Calculated properties

Calculations on In2AlGaSb4 [I-42m] with LDA yield a formation enthalpy of -0.1 eV atom⁻¹.

Calculations on Au3Bi3In2Sn [P3m1] with LDA yield a formation enthalpy of -0.1 eV atom⁻¹.

Calculations on CoRe3 [#194] with LDA yield a formation enthalpy of -0.1 eV atom⁻¹.

Calculations on SnSi3C4 [#215] with PBEsol+D3(BJ) yield a formation enthalpy of 0.1 eV atom⁻¹.

With PBEsol, we obtain for 1T-TiSe2 [P-3m1] (remark: doubtful: it includes the strain energy of another functional's geometry) a formation enthalpy of -1.1 eV atom⁻¹.

With r2SCAN, we obtain for MoSiC2 [P3m1] a formation enthalpy of 0.2 eV atom⁻¹.

With PET-OMat-S (machine-learned potential), we obtain for NiMgTe4 [#14] a formation enthalpy of -0.3 eV atom⁻¹.

Calculations on PbZn [#221] with MACE-MPA-0 (machine-learned potential) yield a formation enthalpy of 0.2 eV atom⁻¹.

Calculations on TiHf2N3 [#12] with PET-OMAD-S (machine-learned potential) yield a formation enthalpy of -1.9 eV atom⁻¹.

Calculations on NiCoSi4 [#59] with MACE-MPA-0 (machine-learned potential) yield a formation enthalpy of -0.4 eV atom⁻¹.

With PBEsol, we obtain for Co2Cu2Al [Imm2] a formation enthalpy of -0.1 eV atom⁻¹.

Calculations on CdMg3O4 [#215] with LDA (remark: doubtful: it includes the strain energy of another functional's geometry) yield a formation enthalpy of -2.3 eV atom⁻¹.

With PBE, we obtain for gahnite (zinc aluminate) a formation enthalpy of -2.6 eV atom⁻¹. When it is measured, the formation enthalpy is -493.6 kcal/mol (gahnite, 298 K).

With PBEsol, we obtain for In9Co2K [#191] a formation enthalpy of -0.1 eV atom⁻¹.

With PBEsol, we obtain for Pt2STe [#11] a formation enthalpy of -0.3 eV atom⁻¹.

With LDA, we obtain for AlGa3Sb4 [#8] (remark: doubtful: it includes the strain energy of another functional's geometry) a formation enthalpy of -0.1 eV atom⁻¹.

With PBEsol, we obtain for IrWO4 [#65] a formation enthalpy of -1.4 eV atom⁻¹.

Calculations on Bi4O4IBr3 [Pm] with PBEsol yield a formation enthalpy of -1.1 eV atom⁻¹.

With PBE+D3(BJ), we obtain for a sheet of InGa5Te6 [Cm] (1 layer) a formation enthalpy of -0.2 eV atom⁻¹.

With PET-OMat-S (machine-learned potential), we obtain for NiLiSSe [#156] a formation enthalpy of -0.6 eV atom⁻¹.

With PBE+D3, we obtain for an atomically thin sheet of BiSbSeTe2 [#160] (1 layer) (remark: doubtful: it includes the strain energy of another functional's geometry) a formation enthalpy of -0.2 eV atom⁻¹.

Calculations on an atomically thin sheet of HfSnO3 [#148] (1 layer) with r2SCAN+rVV10 yield a formation enthalpy of -2.8 eV atom⁻¹.

With r2SCAN, we obtain for SnGeCSi2 [#8] a formation enthalpy of 0.4 eV atom⁻¹.

Calculations on GaInSeTe [#160] with PBE+D3 (remark: doubtful: it includes the strain energy of another functional's geometry) yield a formation enthalpy of -0.4 eV atom⁻¹.

With PBEsol, we obtain for In3GaS4 [Pm] a formation enthalpy of -0.5 eV atom⁻¹.

Calculations on KCs3F4 [#221] with PBEsol yield a formation enthalpy of -2.6 eV atom⁻¹.

Calculations on H4CdZnO4 [#10] with LDA (remark: doubtful: it includes the strain energy of another functional's geometry) yield a formation enthalpy of -1.4 eV atom⁻¹.

Calculations on α-Si3N4 [P31c] with SevenNet-0 (machine-learned potential) yield a formation enthalpy of -1.1 eV atom⁻¹. When Si3N4 (P31c) is measured, the formation enthalpy is -828.7 kJ/mol (powder, 298.15 K, fluorine combustion calorimetry).

Calculations on SnTiS4 [#12] with PBE+D3(BJ) yield a formation enthalpy of -0.9 eV atom⁻¹.

Calculations on Be3MgO4 [#156] with LDA (remark: doubtful: it includes the strain energy of another functional's geometry) yield a formation enthalpy of -2.9 eV atom⁻¹.

With MACE-MPA-0+D3(BJ) (machine-learned potential), we obtain for Hf3Zr3N6SO2 [Cm] a formation enthalpy of -2.1 eV atom⁻¹.

With r2SCAN+rVV10, we obtain for NbTiO4 [#8] (remark: doubtful: it includes the strain energy of another functional's geometry) a formation enthalpy of -3.1 eV atom⁻¹.